formula, space group, system, method, calculated Eg [eV], measured
Ga₆InN₇, R3m, -1% uniaxial deformation along [11̄00], r²SCAN, 1.0, -
ZnSiSbAs, I212121, -, PBEsol, 0.3, -
sodium bismuth sulfide, R3̄m, P3̄m1 before relaxation, HSE06, 2.1, "NaBiS2 (alloy, Fm-3m): band gap = 1.4 eV (nanostructure, optical absorption)"
C₄H₅NO₄S, P1̄, -, HISS, 5.4, -